Simulation summary

BEEF-vdW predicts that cubic Co3InN (cobalt indium nitride) (space group Pm-3m) (in the unit cell of Co3PdN) has a lowest zone-center optical phonon frequency (negative if imaginary) of 160.6 cm^-1.
HSE06 predicts that NiAs-type SnIr (+1.5% biaxial (11-20) strain at constant perpendicular cell length) (remark: without LO-TO splitting) has an ω_max(Γ) of 167 cm^-1.
HSE12 gives SnSi3Ge6 (space group Cm) (remark: doubtful) an average electron effective mass of 0.14 mₑ.
LDA predicts that α-beryllium oxide (-1% uniaxial deformation along [1-100]) has an orientationally averaged electronic relative permittivity ε_r,∞ of 3.115 and a n_∞ (orientational average) of 1.765. In the lab, unstrained BeO (P63mc) shows an electronic permittivity of 3 (optical dielectric constant). In the lab, unstrained BeO (hexagonal, P63mc) shows a refractive index of 1.719 (293 K).
PBEsol predicts that rhombohedral Al4InAsSb4 (space group R3m) (in the unit cell of GaAl4AsSb4) has a theoretical smallest direct gap of 0.564 eV.
r2SCAN gives tetragonal intermetallic MnAu2 (space group I4/mmm) a crystallographic density D_x of 14.84 g/cc, a mean nearest-neighbour distance of 2.777 Å, a unit-cell parameter a of 3.388 Å, a length of lattice vector c of 8.751 Å and a mean distance between the manganese site and the 10 closest atoms of 2.816 Å. As measured, it has a density of 15.33 g/cm³ (body-centred tetragonal, powder, Debye-Scherrer X-ray diffraction) and a = 3.37 Å.
LDA predicts that Ti2VSi2 (space group P4/mbm) has a mean density of states in a window of roughly ±0.2 eV centred on E_F of 0.535 states/eV per atom.
HSEsol predicts that orthorhombic InAl2N3 (indium aluminum nitride) (space group Imm2) (+1% biaxial (010) strain at constant perpendicular cell length) has a theoretical smallest direct gap of 2.880 eV.
PBEsol predicts that ZrTi3Ag4In4 (space group P-43m) has a formation energy per atom of 0.03 eV/atom.
HSE06 gives rhombohedral CsBrF2 (space group R-3m) a theoretical E_g of 4.85 eV.
MACE-MPA-0 (machine-learned potential) predicts that Ga2PSb (space group R3m) (-1.2% biaxial strain in the (0001) plane) (remark: without LO-TO splitting) has an ω_max(Γ) of 356 cm^-1.
r2SCAN gives TaMoW3 (space group I4mm) a crystallographic density D_x of 16.97 g/cc, a mean nearest-neighbour distance of 2.742 Å, a unit-cell parameter a of 3.184 Å, a length of lattice vector c of 15.99 Å and a mean distance between the molybdenum site and the 8 closest atoms of 2.745 Å.
r2SCAN predicts that WC-type molybdenum mononitride has a mean density of states in a window of roughly ±0.2 eV centred on E_F of 0.535 states/eV per atom, an average electron speed at the Fermi level of 6.437 10⁵ m/s, a Hill-averaged shear modulus G_H of 180.8 GPa, an isotropic Young's modulus in the Voigt–Reuss–Hill (VRH) scheme of 466.3 GPa, an elastic stiffness c11 of 637.4 GPa and an elastic stiffness c12 of 182.7 GPa. In experiments on MoN (P63mc), the shear modulus is 190 GPa (ultrasonic sound velocities).
optB88-vdW gives tetragonal intermetallic Pd3Au (space group I4/mmm) a volume per atom of 15.9 A^3/atom.
r2SCAN+D3(BJ) predicts that HgGa4P4Se (space group R3m) (+1.5% biaxial strain in the (0001) plane) has a strain energy E_s of 5.089 meV atom⁻¹ and an avg. in-plane stress (+ = tension) of 2.467 GPa.
HSE06 predicts that tetragonal intermetallic La3Zn2Sn (space group P4/mmm) (in the unit cell of La3Zn2Al) has a theoretical E_g of 0.00 eV.
HSE06 gives Mg2NiSi (space group P63/mmc) a mean density of states in a window of roughly ±0.2 eV centred on E_F of 0.278 states/eV per atom.
PBEsol+SOC predicts that orthorhombic intermetallic LaYGa2 (space group Amm2) has a mean density of states in a window of roughly ±0.2 eV centred on E_F of 0.804 states/eV per atom and an average electron speed at the Fermi level of 2.355 10⁵ m/s.
MGGAC predicts that cubic ordered Rb1.75Li0.25O (space group P-43m) has a theoretical E_g of 2.07 eV.
r2SCAN gives Zr6PdSi2 (space group P-62m) a phonon resistivity ρ_ph perpendicular to c at room temperature of 130.5 uOhm cm, a phonon-limited resistivity along the c axis at room temperature of 44.58 uOhm cm, a λ_e-ph of 0.572 and a conduction-electron mean free path at room temperature of 2.390 nm.
PBEsol predicts that VMn2 (space group I4/mmm) has a mean density of states in a window of roughly ±0.2 eV centred on E_F of 1.144 states/eV per atom, an average electron speed at the Fermi level of 3.157 10⁵ m/s, a Hill-averaged shear modulus G_H of 123.5 GPa, an isotropic Young's modulus in the Voigt–Reuss–Hill (VRH) scheme of 322.3 GPa, an elastic stiffness c11 of 491.2 GPa and an elastic stiffness c12 of 171.2 GPa.
rVV10 predicts that monoclinic HgSbO2F (space group P2_1/m) has a volume per atom of 16.6 A^3/atom.
HSE06 predicts that TeSe3O (space group P1) (+1% biaxial strain in the (010) plane) has a lowest zone-center optical phonon frequency (negative if imaginary) of 31.13 cm^-1.
PET-OMAD-S (machine-learned potential) gives tetragonal ZrTiPd2Si4 (zirconium titanium palladium silicide) (space group P4mm) a volume per atom of 15.1 A^3/atom.
r2SCAN gives orthorhombic Pb2Sn2S3Se (space group Pmmm) a mean nearest-neighbour (NN) distance of tin for a coordination number of 6 of 2.975 Å.
PBEsol gives orthorhombic BaSrSnO4 (barium strontium tin oxide) (space group Cmcm) an average electron effective mass of 0.36 mₑ.
PBEsol gives AuSnIn2 (space group Pm) a volume per atom of 24.3 A^3/atom.
PBEsol gives tetragonal intermetallic TiMo7 (space group P4/mmm) (ε_biax = -3% in the (001) plane) a mean density of states in a window of roughly ±0.2 eV centred on E_F of 0.508 states/eV per atom, a strain energy E_s of 47.08 meV atom⁻¹ and an avg. in-plane stress (+ = tension) of -17.12 GPa.
LDA (VWN) predicts that monoclinic Sr2ThLi2Se5 (strontium thorium lithium selenide) (space group C2/m) has a theoretical E_g of 1.24 eV.
MACE-MPA-0 (machine-learned potential) gives monoclinic HfZr2N (hafnium zirconium nitride) (space group C2) (-1% uniaxial deformation along [100]) a volume per atom of 17.9 A^3/atom.
PET-OMat-S (machine-learned potential) gives cubic intermetallic MgRuNiAl (space group F-43m) (remark: without LO-TO splitting) an ω_max(Γ) of 342 cm^-1.
r2SCAN gives B19 IrMo (space group Pmma) (ε_biax = +1% in the (001) plane) a theoretical E_g of 0.00 eV. Measurements on unstrained IrMo (Pmma) find a band gap of 0 eV (a metal, no gap).